HSE run on Bi3O3(OH)F2 (#1) finished: theoretical minimum vertical gap between the valence and conduction bands = 4.35 eV
HSEsol run on Ruddlesden–Popper Cs2PbI2Cl2 finished: theoretical minimum vertical gap between the valence and conduction bands = 2.97 eV, theoretical band-gap energy (incl. SOC) = 2.10 eV, volumetric mass density = 4.43 g cm⁻³, decomposition energy (negative if stable) = -6 meV/atom; vs experiment: optical gap 3.01 eV (diffuse reflectance), optical gap 3.04 eV
HSE run on Cs2MnP2O7 (Cm) finished: theoretical minimum vertical gap between the valence and conduction bands = 4.55 eV, volumetric mass density = 3.36 g cm⁻³; vs experiment: Cs2MnP2O7 (Pnma): density 3.775 g/cm³ (calculated from X-ray cell)
r2SCAN+U run on calcium vanadium oxide (CaV4O9) (#85) finished: theoretical minimum vertical gap between the valence and conduction bands = 2.33 eV
HSE run on cesium lead arsenide (CsPbAs) (#160) finished: theoretical minimum vertical gap between the valence and conduction bands = 0.94 eV
HSE run on Al2CrSe4 (I4/m) finished: theoretical minimum vertical gap between the valence and conduction bands = 3.24 eV
HSE run on cesium copper chloride (CsCu2Cl3) (#63) finished: theoretical minimum vertical gap between the valence and conduction bands = 3.70 eV; vs experiment: CsCu2Cl3 (Cmcm): optical gap 4.33 eV (film, 90 K, optical absorption)
HSE run on AgLaOS (#129) finished: theoretical minimum vertical gap between the valence and conduction bands = 2.36 eV, volumetric mass density = 6.50 g cm⁻³; vs experiment: density 6.3 g/cm³ (directly measured, not from X-ray cell, measured density)
HSE run on RbSnClF2 (#8) finished: theoretical minimum vertical gap between the valence and conduction bands = 4.60 eV
HSEsol run on rubidium yttrium selenide (RbYSe2) (#166) finished: theoretical minimum vertical gap between the valence and conduction bands = 3.53 eV, volumetric mass density = 4.65 g cm⁻³, decomposition energy (negative if stable) = -160 meV/atom
r²SCAN run on Na(BF4)Ne (Pc) finished: theoretical minimum vertical gap between the valence and conduction bands = 8.59 eV
HSE run on sodium copper gold oxide (Na2CuAuO4) (#13) finished: theoretical minimum vertical gap between the valence and conduction bands = 2.51 eV
r2SCANh run on lutetium trifluoride (#63) finished: theoretical minimum vertical gap between the valence and conduction bands = 9.83 eV, volumetric mass density = 8.50 g cm⁻³, decomposition energy (negative if stable) = 33 meV/atom; vs experiment: LuF3 (orthorhombic, Pnma): density 8.29 g/cm³
r2SCAN0 run on francium sodium lanthanum chloride (Fr2NaLaCl6) (#225) finished: theoretical minimum vertical gap between the valence and conduction bands = 7.51 eV, volumetric mass density = 4.04 g cm⁻³, decomposition energy (negative if stable) = -18 meV/atom
HSE run on Cs3PS3 (#160) finished: theoretical minimum vertical gap between the valence and conduction bands = 3.42 eV
HSE run on IrSeBr (#216) finished: theoretical minimum vertical gap between the valence and conduction bands = 1.95 eV
HSE run on brucite magnesium dihydroxide finished: theoretical minimum vertical gap between the valence and conduction bands = 6.45 eV
HSE run on cesium molybdenum selenide (Cs2MoSe4) (#88) finished: theoretical minimum vertical gap between the valence and conduction bands = 2.44 eV
HSE run on copper cadmium scandium telluride (CuCd2ScTe4) (#160) finished: theoretical minimum vertical gap between the valence and conduction bands = 1.37 eV
HSE run on lithium silver oxide (LiAgO2) (#12) finished: theoretical minimum vertical gap between the valence and conduction bands = 2.48 eV
HSE run on potassium zinc arsenide (KZn4As3) (#123) finished: theoretical minimum vertical gap between the valence and conduction bands = 0.79 eV
HSE run on LiCaLaF6 (P3) finished: theoretical minimum vertical gap between the valence and conduction bands = 9.92 eV
r²SCAN run on lithium indium sulfide (#8) finished: theoretical minimum vertical gap between the valence and conduction bands = 1.97 eV; vs experiment: LiInS2 (Pna21): band gap 3.57 eV (298 K)
HSE run on RaIn2Te4 (Cccm) finished: theoretical minimum vertical gap between the valence and conduction bands = 1.90 eV